Calculated properties

r2SCAN predicts that NaGa4 (I4/mmm) has a phonon-limited in-plane resistivity ρab at 300 K of 9.995 μΩ-cm, a c-axis resistivity due to electron-phonon scattering at 300 K of 49.94 μΩ-cm, an electron-phonon coupling constant λ of 0.381 and an electron MFP at 300 K of 14.19 nm. r2SCAN gives TiTaWAl (P4mm) a phonon-limited in-plane resistivity ρab at 300 K of 44.99 μΩ-cm, a c-axis resistivity due to electron-phonon scattering at 300 K of 61.10 μΩ-cm, an electron-phonon coupling constant λ of 0.508 and an electron MFP at 300 K of 4.589 nm. r2SCAN predicts that CuNiSn (P4/nmm) has a phonon-limited in-plane resistivity ρab at 300 K of 9.691 μΩ-cm, a c-axis resistivity due to electron-phonon scattering at 300 K of 7.645 μΩ-cm, an electron-phonon coupling constant λ of 0.294 and an electron MFP at 300 K of 10.38 nm. r2SCAN predicts that MgZr2Au (P4mm) has a phonon-limited in-plane resistivity ρab at 300 K of 21.88 μΩ-cm, a c-axis resistivity due to electron-phonon scattering at 300 K of 22.59 μΩ-cm, an electron-phonon coupling constant λ of 0.295 and an electron MFP at 300 K of 9.946 nm. r2SCAN gives TiPt5P (P4/mmm) (lattice fixed to that of ScPt5P) a phonon-limited in-plane resistivity ρab at 300 K of 64.56 μΩ-cm, a c-axis resistivity due to electron-phonon scattering at 300 K of 112.4 μΩ-cm, an electron-phonon coupling constant λ of 0.476 and an electron MFP at 300 K of 3.030 nm. r2SCAN predicts that YCuZnAl (R3m) (lattice fixed to that of CaCuZnAl) has a phonon-limited in-plane resistivity ρab at 300 K of 21.34 μΩ-cm, a c-axis resistivity due to electron-phonon scattering at 300 K of 49.37 μΩ-cm, an electron-phonon coupling constant λ of 0.532 and an electron MFP at 300 K of 6.470 nm. PBEsol gives rutile-type RuO2 a phonon-limited in-plane resistivity ρab at 300 K of 38.56 μΩ-cm, a c-axis resistivity due to electron-phonon scattering at 300 K of 40.30 μΩ-cm, an electron-phonon coupling constant λ of 0.899 and an electron MFP at 300 K of 4.355 nm. In experiments on it, the resistivity is 35.2 μΩ cm (295 K) and the resistivity is 36 μΩ cm (along c, 295 K, AC four-probe). r2SCAN predicts that TaNi2Si2 (I4/mmm) (lattice fixed to that of HfNi2Si2) has a phonon-limited in-plane resistivity ρab at 300 K of 32.29 μΩ-cm, a c-axis resistivity due to electron-phonon scattering at 300 K of 23.44 μΩ-cm, an electron-phonon coupling constant λ of 0.335 and an electron MFP at 300 K of 5.585 nm.